Calculated properties

* Pt3NiAs8 (R-3, rhombohedral): PET-OMat-S (machine-learned potential) V/N 18.0 A^3/atom
* Mo2SeTe3 (P3m1, trigonal), point defect Bi(Te) (site 1 of 3), on 1 of 12 sublattice sites: rev-vdW-DF2 lattice parameter along the a axis 3.470 Å, c 13.80 Å, mean dopant–neighbour distance over the 3 closest atoms 2.874 Å, relative change in volume per atom -0.203 %
* Al2PAs (R3m), (11-20) surface, 7.9 Å film: PBE+D3(BJ) (remark: doubtful: it includes the strain energy of another functional's geometry) surface energy σ 1.03 J/m²
* bcc Fe(111) surface (Im-3m, cubic), 4.0 Å thin film: EAM (force field) surface energy σ 2.01 J/m²; vs lab value: Fe (Im-3m): mean surface energy 2 J/m²
* ScGe2SbTe5 (P3m1, trigonal), point defect Al(Ge) (site 1 of 2), on 1 of 8 sublattice sites: SevenNet-0 (machine-learned potential) (remark: doubtful: it includes the strain energy of another functional's geometry) ΔE_sub -0.21 eV
* zincblende ZnS (F-43m, cubic): DFT-PBEsol V/N 19.1 A^3/atom; vs lab value: volume 20.51 Å³/atom (diffraction)
* Sn4CuAu3 (P2/m, monoclinic), point defect Ga(Au) (site 1 of 3), doped with 16.7% gallium: WC (remark: doubtful: the k-mesh, or the interpolation on it, may be too coarse) near-Fermi-level density of states (DOS, window half-width ≈ 0.4 eV) 0.375 states/eV per atom
* ZnTe(10-10) surface (P6422, hexagonal), 13.5 Å thin film: DFT-PBEsol E_vac − E_CBM 4.14 eV; vs lab value: ZnTe (F-43m): electron affinity 3.53 eV